SiO2 (Cc), -4.5% uniaxial strain along [100]
functional: PET-OMAD-S (machine-learned potential)
average volume per atom: 15.1 Å^3/atom
expt.: unstrained SiO2 (Cc): volume = 14.74 Å³/atom (diffraction)